| formula | space group | theory | result | experimental value |
|---|---|---|---|---|
| sodium niobium boride NaNbB<sub>4</sub> | #71 | GGA-PBE | formation enthalpy -0.31 eV atom⁻¹ | - |
| LiGaSiO<sub>4</sub> | #24 | r²SCAN | density ρ 3.79 g/cm³; decomposition energy (negative if stable) 46 meV atom⁻¹; energy of cohesion 5.47 eV atom⁻¹ | - |
| Mn2Co3NiSi2 | P-4m2 | r²SCAN | net magnetic moment μ 1.38 μB/atom | - |
| Mn2As2O7 | C2/m | r²SCAN | atomic volume 12.6 Å3/atom | volume 12.57 Å³/atom (295 K, diffraction) |